Computed values

PBEsol run on Al3P2As in P3m1 finished: CBM effective mass = 0.32 m_0
LDA run on indium gallium aluminum selenide InGa2AlSe4 in P3m1, +2% biaxial strain in the (0001) plane (remark: doubtful: the gap is so narrow that the bands may be inverted) finished: CBM effective mass = 0.07 m_0
PBE run on Na3H6TaO7 in R3, +2.4% biaxial strain in the (0001) plane finished: CBM effective mass = 0.55 m_0
GFN1-xTB (tight binding) run on GeN4Si2 in Pm, -0.8% biaxial strain in the (100) plane (remark: doubtful) finished: CBM effective mass = 1.26 m_0
PBE run on Cs2GeI6Pb in Fm-3m finished: CBM effective mass = 0.12 m_0
PBEsol run on Mg3FeSi2O8 in Pmc21 (remark: doubtful: the gap is so narrow that the bands may be inverted) finished: CBM effective mass = 4.18 m_0
PBE run on Ge3STe2 in P-3m1 finished: CBM effective mass = 0.10 m_0
r²SCAN run on CdS3Se2Zn4 in R3m finished: CBM effective mass = 0.16 m_0
rVV10 run on chromium molybdenum oxide CrMo3O12 in Pm, +1% uniaxial strain along [010], other dimensions held (remark: doubtful: the k-points may have missed a band edge, or a crossing of bands) finished: CBM effective mass = 1.68 m_0
PBE run on cesium sodium fluoride CsNaF2 in R-3m, +1% biaxial strain in the (0001) plane finished: CBM effective mass = 0.45 m_0
RPBE run on GaPSe4 in I-4, -3.6% biaxial strain in the (001) plane, other dimensions held finished: CBM effective mass = 0.89 m_0
PBE+D3 run on Li16N8OSb2 in R-3, at 9 GPa finished: CBM effective mass = 0.40 m_0
PBE+D3(BJ) run on indium gallium phosphide InGaP2 in P3m1 finished: CBM effective mass = 0.07 m_0; vs experiment: InGaP2 (alloy, F-43m): electron mass 0.092 m_e (film, optically detected cyclotron resonance)
PBE run on cesium platinum selenide CsPt2Se3 in R-3m, +0.5% biaxial strain in the (0001) plane finished: CBM effective mass = 0.41 m_0
PBE run on Br3Cl3Cs2Sn2 in P-4m2 finished: CBM effective mass = 0.17 m_0
PBE+D3(BJ) run on MgZrO3 (magnesium zirconate) in P4mm finished: CBM effective mass = 0.46 m_0
PBEsol run on magnesium zinc oxide Mg2Zn3O5 in Imm2, -2% uniaxial strain along [100] finished: CBM effective mass = 0.24 m_0
r²SCAN run on La2Si2O7 (lanthanum disilicate) in P2_1/m (remark: doubtful: two programs disagree under PBEsol) finished: CBM effective mass = 0.89 m_0
PBE+D4 run on Al4SSe2Te, atomically thin sheet finished: CBM effective mass = 0.46 m_0
vdW-DF run on potassium lanthanum tin oxide KLaSn2O6 in P4/mmm finished: CBM effective mass = 0.22 m_0
GLLB-SC run on Sn3N4 (tin nitride) in I-43d finished: CBM effective mass = 0.12 m_0
PBEsol run on Mg2GeSiN4 in Pc, +1.6% uniaxial strain along [100], other dimensions held finished: CBM effective mass = 0.29 m_0
LAK run on barium hafnium titanium oxide Ba3HfTi2O9 in Pmm2, -0.8% biaxial strain in the (001) plane finished: CBM effective mass = 0.95 m_0
PBE run on hafnium zirconium titanium oxide HfZr2TiO8 in C222 finished: CBM effective mass = 0.87 m_0
LDA run on Al2AsGaP2 in P3m1, +3% biaxial strain in the (10-10) plane finished: CBM effective mass = 0.39 m_0
LDA run on AsCd2O7V in C2/m, +1.8% shear strain between [100] and [010] finished: CBM effective mass = 1.92 m_0
PBE run on indium gallium aluminum oxide In2GaAlO6 in R3, +1.5% uniaxial strain along [0001] finished: CBM effective mass = 0.21 m_0
PBE run on HfZr3O8 in C222, +1.5% biaxial strain in the (001) plane finished: CBM effective mass = 0.67 m_0
PBE run on akimotoite (magnesium metasilicate) finished: CBM effective mass = 0.39 m_0
PBEsol run on CdGeO6SiZn in R3 finished: CBM effective mass = 0.25 m_0
r²SCAN+rVV10 run on tin bismuth tantalum oxide Sn2BiTaO6 in Pmm2 finished: CBM effective mass = 0.64 m_0
GFN1-xTB (tight binding) run on Mo2S4Se2W in P3m1, +2.25% uniaxial strain along [1-100] (remark: doubtful: it relaxed to a cell whose proportions differ from the given one's by over 8%) finished: CBM effective mass = 0.82 m_0